r2SCAN+rVV10 predicts that CdZn3Se4 (P63mc) has a shear modulus of 24 GPa and a Young's modulus of 64 GPa. r2SCAN, from the optical spectrum predicts that TiLiO₂ (I4₁/amd, #141) has a plasma energy of the free electrons of 2.71 eV. Boltzmann equation in r2SCAN+U predicts that MgNiO2 (I41/amd) (temperature: 300) (remark: without scattering by spins) has a mean lattice thermal conductivity in r2SCAN+U at 300 K of 36.6 W/(m K), a lattice thermal conductivity in its worst direction at 300 K by the Boltzmann equation in r2SCAN+U of 34.96 W/(m K) and a ratio of the best direction's lattice thermal conductivity to the worst's at 300 K by the Boltzmann equation in r2SCAN+U of 1.07. r2SCAN, from the optical spectrum predicts that KMg2SbP (P4/nmm) has a plasma energy of the free electrons of 4.62 eV. r2SCANh predicts that Re₃AlO₁₂ (R3m, #160) has an electronic permittivity of 2.56, a lowest optical vibration at Γ of -26 cm⁻¹ and a highest vibration at Γ, with the longitudinal shift of 1067 cm⁻¹. Boltzmann equation in PET-MAD, on a structure that the potential relaxed and DFT didn't gives MgGeN₂ (Pna2₁, #33) (temperature: 300) a mean lattice thermal conductivity at 300 K by the Boltzmann equation in a learned potential of 63.47 W/(m K), a lattice thermal conductivity in its best direction at 300 K by the Boltzmann equation in a learned potential of 68.07 W/(m K), a lattice thermal conductivity in its worst direction at 300 K by the Boltzmann equation in a learned potential of 60.34 W/(m K), a ratio of the best direction's lattice thermal conductivity to the worst's at 300 K by the Boltzmann equation in a learned potential of 1.13, a mean lattice thermal conductivity with one isotope of each element at 300 K by the Boltzmann equation in a learned potential of 69.81 W/(m K) and a mean width of the phonons, as a share of their frequency, at 300 K by the Boltzmann equation in a learned potential of 0.41 %. r2SCAN predicts that Ti₃Lu₄O₁₂ (P1, #1) has a magnetic moment of 0.00 μB per atom. r2SCAN+rVV10 predicts that P₂S₃ (Pnn2, #34) (temperature: 300) has a lattice thermal conductivity in r2SCAN with dispersion forces at 300 K in the best direction of 7.4 W/(m K), a mean lattice thermal conductivity with one isotope of each element at 300 K by the Boltzmann equation in r2SCAN of 3.84 W/(m K), a share of the heat-carrying phonons' scattering that is by four-phonon collisions at 300 K by the Boltzmann equation in r2SCAN of 9.0 %, a free path beyond which half of the heat is carried at 300 K by the Boltzmann equation in r2SCAN of 12.3 nm, a lattice thermal conductivity along b at 300 K by the Boltzmann equation in r2SCAN of 0.59 W/(m K) and a lattice thermal conductivity along c at 300 K by the Boltzmann equation in r2SCAN of 3.48 W/(m K). HSEsol predicts that Sb₄B₂O₉ (P2₁, #4) has a magnetic moment of 0.00 μB per atom. r2SCAN gives an AlCa₂SbO₆(10-1) slab (P2₁/c, #14) a surface energy of 1.62 J/m². r2SCAN+U predicts that Fe₃MnO₄ (P-1, #2) has a density of 5.69 g/cm³ and an energy above competing phases of 38 meV/atom. r2SCAN predicts that CaP (Fm-3m, #225) (remark: the magnetic order is undecided) has a largest atomic moment of 0.38 μB, a magnetisation of 0.00 T, a size of the spin polarisation at Fermi level of 0.00 % and a lead of parallel spins over the best other order of -1.6 meV per magnetic atom. r2SCAN predicts that Mn5FeGa2 (P-4m2) has a largest atomic moment of 3.67 μB, a magnetisation of 0.33 T, a size of the spin polarisation at Fermi level of 61 % and a lead of parallel spins over the best other order of -94 meV per magnetic atom. HSE06+D3 predicts that CdMgI₄ (R-3m, #166) has a volume of 33.2 Å³ per atom. PBEsol predicts that Zr₂YN₃ (P-3m1, #164) has a magnetic moment of 0.00 μB per atom. PBEsol gives TiTa3N4 (P-6m2) a volume of 10.4 Å³ per atom. r2SCAN+rVV10 gives Nb₃Bi₂Te₅ (R3m, #160) a lattice thermal conductivity along a at 300 K by the Boltzmann equation in r2SCAN of 6.61 W/(m K), a lattice thermal conductivity along b at 300 K by the Boltzmann equation in r2SCAN of 6.61 W/(m K), a lattice thermal conductivity along c at 300 K by the Boltzmann equation in r2SCAN of 6.75 W/(m K), a free path beyond which half of the heat is carried at 300 K by the Boltzmann equation in r2SCAN of 137.8 nm, a mean lattice thermal conductivity with one isotope of each element at 300 K by the Boltzmann equation in r2SCAN of 6.72 W/(m K) and a share of the heat-carrying phonons' scattering that is by four-phonon collisions at 300 K by the Boltzmann equation in r2SCAN of 1.4 %. PBEsol, with HSE06's band energies gives AgAlSi2AsP3 (P1) (carriers: holes) a hole mobility from full matrix elements, along the best axis of 120 cm²/(V s), a weighted hole mobility, the mobility times the density-of-states mass to the power 3/2 of 87 cm²/(V s), a momentum relaxation time of holes of 22 fs, a size of the Seebeck coefficient with 10¹⁸ holes per cm³, by that model of 550 μV/K and a holes' density-of-states mass on HSE06's bands of 1.32 mₑ. linear response in r2SCAN predicts that calcium-intercalated graphite (CaC₆) has an electron-phonon coupling λ of 0.85. As measured, it has an electron–phonon coupling constant of 0.71 (by McMillan's formula, McMillan formula). r2SCAN predicts that Ni₅Si₃ (Pbam, #55) has a density of 7.36 g/cm³, a cohesive energy of 5.11 eV/atom and a states at Fermi level of 0.514 per eV per atom. r2SCAN gives an IrCoFe₂(211) slab (Fm-3m, #225) a surface energy of 2.62 J/m². r2SCAN+rVV10 predicts that InBi3Sb6 (R-3m) has a density of 8.09 g/cm³, an energy above competing phases of 84 meV/atom, a cohesive energy of 2.67 eV/atom and a states at Fermi level of 0.44 per eV per atom. r2SCAN predicts that GaAlN2 (Pmc21) has a density of 4.76 g/cm³, an energy above competing phases of 3 meV/atom and a cohesive energy of 5.14 eV/atom. r2SCAN+rVV10 predicts that B-V₂O₅ (C2/c, #15) (temperature: 300) has a lattice thermal conductivity in its best direction at 300 K by the Boltzmann equation in r2SCAN of 10.23 W/(m K), a mean lattice thermal conductivity with one isotope of each element at 300 K by the Boltzmann equation in r2SCAN of 7.83 W/(m K), a share of the heat-carrying phonons' scattering that is by four-phonon collisions at 300 K by the Boltzmann equation in r2SCAN of 5.0 %, a free path beyond which half of the heat is carried at 300 K by the Boltzmann equation in r2SCAN of 19.3 nm, a lattice thermal conductivity along a at 300 K by the Boltzmann equation in r2SCAN of 9.83 W/(m K) and a lattice thermal conductivity along b at 300 K by the Boltzmann equation in r2SCAN of 7.39 W/(m K). Measurements on V2O5 (Pmmn) find a thermal conductivity of 4.4 W/(m K) (298 K).